DFT results

GGA-PBEsol predicts that GaIn2NAs2 (space group Imm2) has a volume of 21 Å³/atom.

MACE-MPA-0 (machine-learned potential) gives Nb2ZrTiO8 (space group I4/mmm) a volume of 11 Å³/atom.

rigid-ion Morse (force field) predicts that ordered Ba0.5Sr0.25Ca0.25TiO3 (space group I4/mmm) has a volume of 12 Å³/atom.

LDA gives ordered In0.25Ga0.5Al0.25P0.75As0.25 (space group Cm) a volume of 22 Å³/atom.

GGA-PBEsol gives ScLa3 (space group Imm2) a volume of 32 Å³/atom.

GGA-PBEsol predicts that Cu2Co (space group I4/mmm) has a volume of 11 Å³/atom.

GGA-PBE gives PdSbTe (space group P213) a volume of 24 Å³/atom. When it is measured, the volume is 23.27 Å³/atom (diffraction).

r²SCAN gives ordered Ta0.5Nb0.5P (space group Imm2) a volume of 16 Å³/atom.

MACE-MPA-0 (machine-learned potential) gives ordered Ge1.5Sn0.5SiN4 (space group Pm) a volume of 13 Å³/atom.

PET-OMat-S+D3(BJ) (machine-learned potential) predicts that spinel Si2GeN4 has a volume of 9 Å³/atom.

PBE+D3(BJ) predicts that cesium metaarsenite (space group Pbcm) has a volume of 22 Å³/atom.

SevenNet-0 (machine-learned potential) predicts that NiAs2O6 (space group P-31m) has a volume of 10 Å³/atom.